Computed values

YAuAgAl in F-43m, #216, in the unit cell of YAuAgIn | r2SCAN-L | density of electronic states g(E) within roughly 0.2 eV on either side of the Fermi level: 0.420 states/eV per atom | average band velocity magnitude at EF: 6.798 10⁵ m/s
TaRu3 in I4/mmm, #139 | HSE06 hybrid DFT | density of electronic states g(E) within roughly 0.2 eV on either side of the Fermi level: 0.744 states/eV per atom | average band velocity magnitude at EF: 5.912 10⁵ m/s
Ba2MoCuN in P4/mmm | DFT (PBEsol) | density of electronic states g(E) within roughly 0.2 eV on either side of the Fermi level: 0.716 states/eV per atom | spin polarisation of the electronic states near the Fermi level: -35.85 % | G_VRH: 25.60 GPa | Hill Young's modulus EH: 66.29 GPa | single-crystal elastic constant C11: 89.10 GPa | single-crystal elastic constant C12: 9.97 GPa
AgGaTe2 in R3m, #160 | r2SCAN meta-GGA | density of electronic states g(E) within roughly 0.2 eV on either side of the Fermi level: 0.203 states/eV per atom | average band velocity magnitude at EF: 3.136 10⁵ m/s
RbFeSe2 in I-4m2, #119 | OFR2 (remark: not the ground state) | density of electronic states g(E) within roughly 0.2 eV on either side of the Fermi level: 0.693 states/eV per atom | average band velocity magnitude at EF: 3.053 10⁵ m/s | spin polarisation of the electronic states near the Fermi level: -8.64 % | largest atomic spin magnetic moment: 2.180 μB [lab value: RbFeSe2 (C2/c): ordered moment = 2.66 μB (for Fe, by neutron diffraction)]
V4NbGe4 in I4/m | DFT (PBEsol) | density of electronic states g(E) within roughly 0.2 eV on either side of the Fermi level: 0.875 states/eV per atom
Ru2Al3 in I4/mmm, #139, -3% isotropic strain within the (110) plane | AM05 | density of electronic states g(E) within roughly 0.2 eV on either side of the Fermi level: 0.259 states/eV per atom | strain energy: 33.76 meV atom⁻¹ | average in-plane stress (tensile positive): -14.32 GPa
TaHfMoRh in P4mm, on the lattice of TaNbMoRh | optB88-vdW | density of electronic states g(E) within roughly 0.2 eV on either side of the Fermi level: 0.501 states/eV per atom
MgLa2 in Cmcm, #63, -1% isotropic strain within the (001) plane | r2SCAN meta-GGA | density of electronic states g(E) within roughly 0.2 eV on either side of the Fermi level: 1.091 states/eV per atom | strain energy: 1.042 meV atom⁻¹ | average in-plane stress (tensile positive): -0.542 GPa
K2BiRuO6 in Fm-3m, #225 | r2SCAN meta-GGA (remark: doubtful) | density of electronic states g(E) within roughly 0.2 eV on either side of the Fermi level: 0.515 states/eV per atom | largest atomic spin magnetic moment: 0.800 μB
RuCu2 in P-3m1, #164 | DFT (PBEsol) | density of electronic states g(E) within roughly 0.2 eV on either side of the Fermi level: 0.825 states/eV per atom | average band velocity magnitude at EF: 4.342 10⁵ m/s | intraband plasma frequency ωp (isotropic average): 6.859 eV | basal-plane Drude plasma energy ħω_p: 7.394 eV | ħω_p,c: 5.637 eV | direction-averaged resistivity scaling figure of merit (ρ0λ): 6.043 10⁻¹⁶ Ω m²
HfZrNbN2 in R3m, #160 | HSE06 hybrid DFT | density of electronic states g(E) within roughly 0.2 eV on either side of the Fermi level: 0.298 states/eV per atom
Mg3Pt2Au in P4/mmm, #123, -1.5% isotropic strain within the (110) plane | r2SCAN meta-GGA | density of electronic states g(E) within roughly 0.2 eV on either side of the Fermi level: 0.227 states/eV per atom | strain energy: 4.385 meV atom⁻¹ | average in-plane stress (tensile positive): -3.106 GPa
CaHfSb2 in R3m, #160 | DFT (PBEsol) | density of electronic states g(E) within roughly 0.2 eV on either side of the Fermi level: 0.281 states/eV per atom | average band velocity magnitude at EF: 5.951 10⁵ m/s | G_VRH: 27.12 GPa | Hill Young's modulus EH: 70.63 GPa | single-crystal elastic constant C11: 84.83 GPa | single-crystal elastic constant C12: 38.08 GPa
Ge3Pb3C2 in R3m | r2SCAN+SOC | density of electronic states g(E) within roughly 0.2 eV on either side of the Fermi level: 0.221 states/eV per atom
Pt4Cu in I4/m, #87 | LDA (VWN) | density of electronic states g(E) within roughly 0.2 eV on either side of the Fermi level: 1.285 states/eV per atom
ZrAuAl in P63/mmc, -1.5% uniaxial strain along [11-20] | LAK | density of electronic states g(E) within roughly 0.2 eV on either side of the Fermi level: 0.545 states/eV per atom
La3RuZn2 in P4/mmm, #123, -0.8% isotropic strain within the (001) plane | LAK | density of electronic states g(E) within roughly 0.2 eV on either side of the Fermi level: 0.917 states/eV per atom
InSbNAs in R3m, #160, in the unit cell of InGaNAs | TASK | density of electronic states g(E) within roughly 0.2 eV on either side of the Fermi level: 0.302 states/eV per atom
WMoSi2C4 in P3m1, #156 | HSE06 hybrid DFT | density of electronic states g(E) within roughly 0.2 eV on either side of the Fermi level: 0.267 states/eV per atom
VRh4 in I4/m, #87 | r2SCAN meta-GGA | density of electronic states g(E) within roughly 0.2 eV on either side of the Fermi level: 1.067 states/eV per atom
V4WRu in P4/mmm, #123 | DFT (PBEsol) | density of electronic states g(E) within roughly 0.2 eV on either side of the Fermi level: 0.587 states/eV per atom | G_VRH: 94.18 GPa | Hill Young's modulus EH: 250.8 GPa | single-crystal elastic constant C11: 419.4 GPa | single-crystal elastic constant C12: 170.6 GPa | single-crystal elastic constant C13: 156.8 GPa
Zr3RuAl3Sn2 in P-62m, #189 | optB88-vdW | density of electronic states g(E) within roughly 0.2 eV on either side of the Fermi level: 0.617 states/eV per atom
BaFe2C2 in I4/mmm, -1.5% biaxial strain in the (001) plane | r2SCAN meta-GGA | density of electronic states g(E) within roughly 0.2 eV on either side of the Fermi level: 0.753 states/eV per atom | strain energy: 6.988 meV atom⁻¹ | average in-plane stress (tensile positive): -5.171 GPa